Computed values

With HSE06, we obtain for Mg2Sc2Cu (I4/mmm) a V/N of 20.9 Å³ per atom.
Calculations on BaMgPdCd (Cm, No. 8) with r2SCAN yield a V/N of 28.5 Å³ per atom.
Calculations on ordered Hg0.4Zn0.6S (R3m, No. 160) ([11-20] axis strained uniaxially by +1%) with Stillinger-Weber (force field) yield a V/N of 21.9 Å³ per atom.
With MACE-MPA-0 (machine-learned potential), we obtain for ordered CdS0.75Se0.25 (I4/mmm, No. 139) ([100] axis strained uniaxially by -1%) a V/N of 21.5 Å³ per atom.
Calculations on Al2O3 (R3m, No. 160) (-1.5% (0001) biaxial strain) with vdW-DF3-opt2 yield a V/N of 9.0 Å³ per atom. In the lab, unstrained Al2O3 (R-3c) shows a volume of 8.49 Å³/atom (298 K, diffraction).
With PET-OMat-S (machine-learned potential), we obtain for Sc3YO6 (P3m1, No. 156) a V/N of 11.9 Å³ per atom.
Calculations on TiTaAlC (P-3m1, No. 164) with PBEsol yield a V/N of 13.9 Å³ per atom.
Calculations on KAuF6 (R-3m, No. 166) with LDA yield a V/N of 13.4 Å³ per atom. In the lab, it shows a volume of 14.83 Å³/atom (diffraction).
With PBEsol, we obtain for CaCu2Al (P63/mmc, No. 194) a V/N of 18.8 Å³ per atom.
Calculations on NaC2S2 (C2/m) with LDA yield a V/N of 17.9 Å³ per atom.
With PBEsol, we obtain for ordered FrAuSe0.75S0.25 (Imm2, No. 44) (at 4.5 GPa) a V/N of 29.8 Å³ per atom.
With r2SCAN+D3(BJ)-ATM, we obtain for Li2Ca4PNSe2 (I4/mmm, No. 139) a V/N of 21.5 Å³ per atom.
With BEEF-vdW, we obtain for Sc4Al3N7 (R3m) a V/N of 10.2 Å³ per atom.
With MACE-MPA-0 (machine-learned potential), we obtain for Co5Ge (P2/m, No. 10) a V/N of 11.3 Å³ per atom.
With HSEsol+SOC, we obtain for HfTaNbIr (F-43m, No. 216) a V/N of 16.9 Å³ per atom.
Calculations on Sr2CaInN3 (P4/mmm) with r2SCAN yield a V/N of 19.2 Å³ per atom.